- Ti2InS [R3m], (11-20) surface, 5.0 Å film: PBEsol WF 3.82 eV
- In2O3 [Pbcn], (010) surface, 5.5 Å film: HSE06@PBE computed energy band gap 1.97 eV; vs measured: bulk In2O3 (bixbyite): optical gap = 3.7 eV (onset of strong direct absorption, not the fundamental gap, optical absorption)
- nadorite (PbSbO2Cl): MS0 computed energy band gap 2.10 eV
- tetragonal Y3AgCu2(110) slab [P4/mmm], 9.8 Å thick layer: r2SCAN computed energy band gap 0.00 eV
- IrRh3 [Pm-3m], (111) surface, 6.6 Å film: PET-MAD-S 1.6 (machine-learned potential) surface energy 2.34 J/m^2
- wurtz-kesterite Li2CoSnS4, neutral antisite Sn on the Li sublattice (Sn_Li) (site 1 of 2), 32-site supercell: PBEsol total spin magnetic moment of the cell 11 μB, maximum spin magnetic moment on a single atom 1.982 μB
- beta-RbCrCl3(100) slab, 18.0 Å thick layer: AM05 (remark: not the ground state) electron affinity χ 3.07 eV
- hexagonal Mg14CuBi [P-6m2], substitutional Al impurity at the Mg site (Al_Mg) (next to 12 Mg), 2.38% Al doping: PBEsol density of electronic states g(E) within roughly 0.4 eV on either side of the Fermi level 0.385 states/eV per atom
- ZrAu2 [I4/mmm], (100) surface, 5.3 Å film: LDA (remark: doubtful) density of electronic states g(E) within roughly 0.2 eV on either side of the Fermi level 0.802 states/eV per atom
- orthorhombic RbKZnGe [Amm2], neutral missing Ge atom (V_Ge) (site 1 of 2), 32-site supercell: PBEsol (remark: doubtful: the moment doesn't fit the electron count, so bands are partly filled on this k-mesh) total spin magnetic moment of the cell 0.750 μB, maximum spin magnetic moment on a single atom 0.030 μB
- hexagonal BaNi3 [P63/mmc]: r2SCAN enthalpy of formation 0.02 eV atom⁻¹
- monoclinic Sr2InSbO6 [C2/m], neutral missing Sr atom (V_Sr), 30-site supercell: HSE06 computed largest gap near EF 2.512 eV, computed E_gap (HOMO-LUMO) 0.000 eV, total spin magnetic moment of the cell 2 μB, maximum spin magnetic moment on a single atom 0.578 μB; vs measured: undoped Sr2InSbO6 (P21/c): band gap = 4.2 eV (powder, diffuse reflectance)
- tetragonal La4Ag2O(001) slab [I4/mmm], 15.1 Å thick layer: PBEsol computed energy band gap 0.00 eV
- tetragonal YPd2Si2(100) slab [I4/mmm], 10.2 Å thick layer: PBEsol WF 4.37 eV
- orthorhombic Ga5AlP5Sb [Pmm2], substitutional Sn impurity at the P site (Sn_P) (site 2 of 5), 20% Sn doping: r2SCAN lattice parameter a 3.927 Å, b-axis lattice constant 3.978 Å, c 17.58 Å, mean dopant–neighbour distance over the 4 closest atoms 2.639 Å, ΔV/V (per-atom volumes) 5.925 %
- Ba2SrAg [R3m]: PBEsol average volume per atom 48.6 Å³ per atom
- orthorhombic CdZn2HgSTe3 [Amm2]: PBEsol compression modulus 50 GPa
- tetragonal SrMg2AuGa [I4mm], substitutional Ca impurity at the Mg site (Ca_Mg), 1 out of 10: r2SCAN lattice parameter a 4.498 Å, c 12.09 Å, mean dopant–neighbour distance over the 8 closest atoms 3.106 Å, ΔV/V (per-atom volumes) 2.455 %
- hexagonal Pd2Au3AgIn3 [P-62m], neutral missing Au atom (V_Au), pure-element reservoirs, 27-atom supercell: PET-OMat-S (machine-learned potential) defect formation enthalpy ΔHf 0.29 eV
- PdAu2Sn4 [C2/m], (110) surface, 11.7 Å film: vdW-DF3-opt1 density of electronic states g(E) within roughly 0.2 eV on either side of the Fermi level 0.433 states/eV per atom
- Mo5Se9Te [Cm], sheet, 2 layers: MACE-MPA-0+D3(BJ) (machine-learned potential) cleavage energy 0.52 J/m^2
- Cr3Si [Pm-3n], Pd substituting for Si, 1 in 8: HSE06 ΔE_sub 2.89 eV
- Rb2LiAlH6 [Fm-3m], (110) surface, 11.3 Å film: HSE06 computed minimum direct band gap 3.187 eV
- hexagonal SrMgAl4 [P6/mmm]: PBEsol (remark: without LO-TO splitting) maximum zone-center phonon frequency (no LO-TO splitting) 320 1/cm